rev-vdW-DF2 predicts that rhombohedral K3B6O10Cl (KBOC) (R3m) has a theoretical E_g of 5.28 eV.
BEEF-vdW predicts that AuCl3 (P21/c) has a theoretical E_g of 1.24 eV.
G₀W₀@r²SCAN predicts that hexagonal lanthanum oxysulfide (at the r2SCAN geometry) has a theoretical E_g of 4.68 eV.
revPBE gives rhombohedral Fe2LuO4 (R-3m) a theoretical E_g of 0.00 eV. In the lab, it shows a band gap of 0.5 eV (optical spectroscopy).
B3LYP gives α-silver gallium oxide a theoretical E_g of 2.29 eV. In experiments on it, the optical gap is 2.38 eV (optical onset).
HSE06 with spin-orbit coupling gives melilite-type strontium magnesium disilicate (at the r2SCAN geometry) a theoretical E_g of 6.32 eV. As measured, it has an optical gap of 7.0 eV (roughly, between 10 K and room temperature, from the excitation spectra of Eu²⁺).
RPBE predicts that jeppeite (potassium hexatitanate) has a theoretical E_g of 2.78 eV. In the lab, K2Ti6O13 (C2/m) shows a band gap of 3.5 eV (powder).
CAM-B3LYP gives monoclinic sodium antimony disulfide (at the r2SCAN geometry) a theoretical E_g of 4.13 eV. In experiments on NaSbS2 (C2/c), the band gap is 1.73 eV (monoclinic, powder, 300 K, UV-Vis diffuse reflectance).
LC-ωPBE predicts that wolframite-type MgWO4 (P2/c) (on the r2SCAN structure) has a theoretical E_g of 10.45 eV. When it is measured, the band gap is 4.06 eV (wolframite, direct, optical absorption).
PBEsol+DMFT at 600 K, paramagnetic gives wolframite indium tantalate (P2/c) (at the r2SCAN geometry) a theoretical E_g of 5.30 eV.
PBE0 gives cesium silver bismuth chloride double perovskite a theoretical E_g of 3.58 eV. Measurements on it find a band gap of 2.77 eV (double perovskite).
evGW0 predicts that zinc-blende aluminum antimonide (structure from r2SCAN with the rVV10 vdW correction) has a theoretical E_g of 2.03 eV. In the lab, AlSb (F-43m) shows a band gap of 1.6 eV.